Calculated properties

## CaC2-type lutetium dicarbide [I4/mmm]
optB88-vdW results
mean atomic volume: 13 Å^3/atom

## CrFeHgZn [P4mm], at 4 GPa
SevenNet-0 (machine-learned potential) results
remark: not the ground state
mean atomic volume: 14 Å^3/atom

## HfZrTiTe6 [P3m1], biaxially strained by +1.5% in the (0001) plane
PBE+D3(BJ) results
mean atomic volume: 28 Å^3/atom

## HfZrPdPtSi2 [Pmc21], biaxially strained by -0.8% in the (010) plane
DFT-PBEsol results
mean atomic volume: 16 Å^3/atom

## alpha-LiGaO2 [R-3m]
PET-OMat-S (machine-learned potential) results
mean atomic volume: 9 Å^3/atom
experimental value: LiGaO2 (Pna21): volume = 10.75 Å³/atom (diffraction)

## geikielite (MgTiO3) [R-3]
DFT-r2SCAN results
mean atomic volume: 10 Å^3/atom
experimental value: volume = 10.25 Å³/atom (diffraction)

## delafossite copper gallium oxide [R-3m]
WC results
mean atomic volume: 11 Å^3/atom
experimental value: volume = 11.32 Å³/atom (diffraction)

## CoPt2NiSi4 [Pm], biaxially strained by +4.5% in the (001) plane
DFT-PBE results
mean atomic volume: 14 Å^3/atom